Computed values

HSE03 gives a nanosheet of BiSbTe3 (C2/m, #12) (1 layer) a computed E_gap of 1.07 eV.
PBE gives GaAl5As3P3 (Pmm2, #25) a me* of 0.30 m₀.
PBE gives a nanosheet of Ge2SSe an E_vac − E_VBM of 4.36 eV.
GLLB-SC predicts that a nanosheet of InGaSe2 (Cm, #8) (2 layers) has a me* of 0.17 m₀.
SCAN predicts that wurtzite cadmium(II) sulfide (10-10) (P6_3mc, #186) (14.3 Å film) has a computed E_gap of 1.72 eV. Measurements on bulk CdS (P63mc) find a band gap of 2.42 eV (bulk).
HSE06 gives 2H-molybdenum(IV) sulfide (under +1% of biaxial strain in the (0001) plane) a computed largest energy gap near the Fermi level of 1.251 eV and a computed HOMO-LUMO energy gap ΔEHL of 1.251 eV.
PBEsol predicts that a (010) film of PdIn2 (about 7 Å thick ({100} on the underlying tetragonal axes), with Sn for the outermost In) has a nearest-neighbor distance averaged over all atoms of 2.819 Å, a vertical distance between the top and bottom atoms of 5.631 Å and a minimum distance d_min from a substitution site to any atom in the rest of the slab of 2.971 Å.
rev-vdW-DF2 gives a neutral Se-on-Te antisite (site 1 of 3) in Mo2SeTe3 (P-3m1) (36-atom cell, from the pure elements) a defect formation enthalpy ΔHf of -0.61 eV.
PBEsol predicts that Cs4SnGeCl12 (R-3m, #166) has an enthalpy of formation of -1.56 eV/atom.
PBEsol gives a substitutional Mg impurity at the Fe site in La2FeAlO6 (R-3, #148) (1 in 4) a ΔE_sub of -3.58 eV.
r2SCAN predicts that a substitutional Cd impurity at the Au site (5-fold site) in ThAu2Al2 (Cmme, #67) (1 in 12) has a unit-cell parameter a of 6.216 Å, a lattice parameter b of 6.244 Å, a unit-cell parameter c of 10.46 Å, an average distance from the dopant site to its 5 nearest neighbors of 2.670 Å and a relative change in volume per atom of 0.862 %.
MS2 predicts that a neutral Sb interstitial in InGa5P5Sb (P3m1, #156) (36-atom cell, from the pure elements) (remark: doubtful: it includes the strain energy of another functional's geometry) has a defect formation enthalpy ΔHf of 3.55 eV.
LDA predicts that a substitutional Bi impurity at the Ge site in germanium disulphide (C2/m, #12) (1 in 12) has a total spin magnetic moment of the cell of 0.989 Bohr magnetons and a largest single-site spin moment (m_max) of 0.221 Bohr magnetons.
HSE06@PBE gives AlInB4N6 (Cm, #8) a computed E_gap of 4.14 eV.
MACE-MPA-0 (machine-learned potential) predicts that a substitutional P impurity in lonsdaleite (carbon) (P6_3/mmc, #194) (1 in 48) has a ΔE_sub of 3.62 eV.
PBE+D3 gives a sheet of GeP an E_vac − E_VBM of 5.87 eV.
r2SCAN predicts that Hf substituting for Sc in ScOs2 (P63/mmc) (1 in 12) has a ΔE_sub of 0.04 eV.
PBE predicts that ZrCuInBi (1 0 0) (P4/nmm, #129) (6.3 Å film) has a surface energy γ of 0.84 J/m².
PBE gives AlGaP2 (P-4m2, #115) a modulus of rigidity (Hill average) of 47.85 GPa, an E_Hill of 119.9 GPa, a largest normal-mode wavenumber at the simulation cell's Brillouin-zone center of 423.8 1/cm, a ΔH_mix relative to GaP (F-43m) and AlP (F-43m) of 2.082 meV/atom, a Poisson's ratio (Hill) of 0.253 and a longitudinal wave speed cL in a polycrystal of 6.814 km s⁻¹.
PBE+D3(BJ) predicts that a nanosheet of SnCuO2 (P4mm, #99) (4 layers) (remark: doubtful) has a cleaving energy of 0.45 J/m².
PBE+D3(BJ) gives a sheet of 1T-TaS2 (P-3m1) (4 layers) a D(E) averaged from about 0.2 eV below to about 0.2 eV above EF of 0.478 states/eV per atom.
PBEsol gives a neutral Ta vacancy in TaNb3Sb4 (Pmm2) (32-atom cell, from the pure elements) (remark: doubtful: it includes the strain energy of another functional's geometry) a defect formation enthalpy ΔHf of 1.36 eV.
r2SCAN predicts that HfTa2C3 (0 1 0) (Immm, #71) (4.5 Å film) has a WF of 3.04 eV.
PBEsol predicts that Ti3TaNbRu5 (Pm, #6) has a volume per atom of 14.6 Å3/atom.
HSE06@PBE gives a substitutional Cd impurity at the Zn site (site 2 of 4) in MgZn2O3 (Cm, #8) (1 in 12) a computed largest energy gap near the Fermi level of 3.113 eV and a computed HOMO-LUMO energy gap ΔEHL of 3.113 eV. In experiments on MgZn2O3 (alloy, P63mc), the band gap is 3.99 eV (film, optical transmission).
PBEsol predicts that YCuZnP2 (P3m1, #156) has a unit-cell parameter a of 3.920 Å and a unit-cell parameter c of 6.457 Å.
r²SCAN+D3(BJ) gives a nanosheet of In5GaTe3Se3 (Cm, #8) (1 layer) an E_vac − E_VBM of 5.84 eV.
PBE+D3(BJ) predicts that a substitutional As impurity at the S site in CuBiSCl2 (Cmcm, #63) (1 in 6) (remark: doubtful: the moment doesn't fit the electron count, so bands are partly filled on this k-mesh) has a total spin magnetic moment of the cell of 0.531 Bohr magnetons and a largest single-site spin moment (m_max) of 0.104 Bohr magnetons.
PBE+D3 gives a nanosheet of Ga2TeSe (P6_3mc, #186) (3 layers) a me* of 0.14 m₀.
SCAN gives Sn2SSe (1 0 0) (Pmn2_1, #31) (8.2 Å film) an electron affinity (EA) of 4.12 eV.
LDA gives Sc substituting for Mo (site 2 of 2) in NbWMo2S8 (P3m1) (1 in 6) (remark: doubtful: it includes the strain energy of another functional's geometry) a ΔE_sub of 0.12 eV.
r2SCAN predicts that a substitutional vanadium impurity at the W site (next to 2 Re and 6 W) in W6Re (C2/m, #12) (8.33% V) has a D(E) averaged from about 0.4 eV below to about 0.4 eV above EF of 0.559 states/eV per atom.